Calculated properties

## WC-type NbN
PBE results
atomic volume: 10.9 Å³ per atom
experiment: volume = 10.44 Å³/atom (diffraction)

## YSc3InN5 (Cm), -1% biaxial strain in the (010) plane
PET-OMAD-S+D3(BJ) (machine-learned potential) results
atomic volume: 11.6 Å³ per atom

## ordered W0.5Mo0.5Te2 (#187)
GW (G0W0@PBE) results
theoretical Eg: 1.07 eV

## Ru3Cu2NiAl6 (Cmmm), -2.4% uniaxial strain along [010]
PBEsol results
theoretical Eg: 0.00 eV

## Sb2B3N5 (#160)
PBEsol results
atomic volume: 9.4 Å³ per atom

## cubic CdF2
PBE+D3 results
CBM effective mass: 0.38 m_0
experiment: electron mass = 0.4 m_e

## NiZrSi2 (#99)
PET-OMat-S (machine-learned potential) results
formation energy from the elements: -0.53 eV per atom

## InPbTe (R-3m), at 3 GPa
LDA results
density of states within about 0.2 eV of the Fermi energy: 0.134 states/eV per atom

## ordered Ga0.5Al0.5As0.5Sb0.5 (#156), -2% (0001) biaxial strain
PET-OMAD-S (machine-learned potential) results
atomic volume: 24.8 Å³ per atom

## β-PbO2 (P42/mnm), -3% uniaxial strain along [001], other dimensions held
PBE results
remark: without LO-TO splitting
highest Γ-point phonon frequency: 614 cm⁻¹
experiment: unstrained PbO2 (P42/mnm): highest zone-centre phonon = 653 cm⁻¹ (Raman)

## Pb3SnS2Te2 (P4/mmm)
PBEsol results
atomic volume: 29.4 Å³ per atom

## ordered Mg0.75Zn0.25O (#221)
r2SCAN results
static dielectric constant ε0: 12.3

## Ge5Si (#156), +0.75% (11-20) biaxial strain
Tersoff (force field) results
energy difference ΔE with respect to the unstrained lattice: 1.395 meV atom⁻¹
avg. in-plane stress (+ = tension): 1.325 GPa

## Cr3C2N (P-62m), +1.6% biaxial strain in the (0001) plane, other dimensions held
AM05 results
remark: doubtful
density of states within about 0.2 eV of the Fermi energy: 0.400 states/eV per atom
energy difference ΔE with respect to the unstrained lattice: 10.57 meV atom⁻¹
avg. in-plane stress (+ = tension): 13.11 GPa

## Mg5Zn2O7 (R-3m), +3% uniaxial strain along [11-20]
PBEsol results
c-axis lattice parameter: 50.90 Å
mass density: 4.496 g/cm3
mean distance to the closest neighbouring atom: 2.086 Å
minimum first-shell coordination distance d_min of Mg: 2.080 Å
maximum first-shell bond length around magnesium: 2.144 Å
mean transverse strain ε_trans: -0.644 %

## Ga3P2As (#8), atomic ordering with Cm symmetry
PBE0@PBE results
theoretical Eg: 2.70 eV

## AlCuCo (#69)
PBEsol results
atomic volume: 12.4 Å³ per atom

## anti-CdI2-type Ti2O (#164), at a pressure of 4 GPa
LAK results
theoretical Eg: 0.00 eV

## ordered Ba0.75Sr0.25SnO3 (#25), -2.4% strain applied along the [100] axis
PBEsol results
maximum first-shell bond length around strontium: 3.258 Å
mean transverse strain ε_trans: 0.600 %

## Zr2PbSnO6 (#25), +1.5% strain applied along the [010] axis
HSE06@PBE results
theoretical Eg: 2.46 eV

## GeSi2O6 (#21), +3% (010) biaxial strain
PBEsol results
unit-cell edge length a: 5.297 Å
b-axis length: 8.709 Å
c-axis lattice parameter: 5.839 Å
mass density: 2.771 g/cm3
mean distance to the closest neighbouring atom: 1.642 Å
minimum first-shell coordination distance d_min of Si: 1.628 Å

## Ge3Si3N8 (P-6), -3% uniaxial strain along [11-20]
PET-MAD-S 1.6+D3(BJ) (machine-learned potential) results
atomic volume: 11.1 Å³ per atom

## AlYScN3 (#156)
WC results
remark: doubtful: the gap is so narrow that the bands may be inverted
hole eff. mass (directional harmonic avg.): 0.423 m_0

## C3Si7 (#44)
SevenNet-0 (machine-learned potential) results
softest optical mode frequency at q = 0 (negative if unstable): 117.7 cm⁻¹

## Mn2SmSi2 (#139)
PBEsol+U results
density of states within about 0.2 eV of the Fermi energy: 1.104 states/eV per atom
spin polarization near EF: 21.67 %
maximum atom-resolved spin moment: 5.481 Bohr magnetons

## AlBi2ScO6 (#146)
SevenNet-l3i5 (machine-learned potential) results
bulk elastic modulus: 139 GPa

## B1 NaI
GLLB-SC results
CBM effective mass: 0.31 m_0

## ordered HgS0.2Te0.8 (#160)
PBEsol results
formation energy from the elements: -0.17 eV per atom

## TlNiFeEu6 (#71)
PBE+U results
formation energy from the elements: -0.04 eV per atom

## wurtzite GaSb (P63mc), -1.5% uniaxial strain along [11-20]
PBEsol results
atomic volume: 28.3 Å³ per atom

## ordered Mg0.5Hg0.5S (#160), +3% (0001) biaxial strain
r2SCAN results
softest optical mode frequency at q = 0 (negative if unstable): 46.63 cm⁻¹

## Mo2WTaS8 (#25), +1.6% strain applied along the [001] axis
GFN1-xTB (tight binding) results
density of states within about 0.4 eV of the Fermi energy: 0.306 states/eV per atom
energy difference ΔE with respect to the unstrained lattice: 2.141 meV atom⁻¹
axial stress under uniaxial loading (tensile positive): 2.460 GPa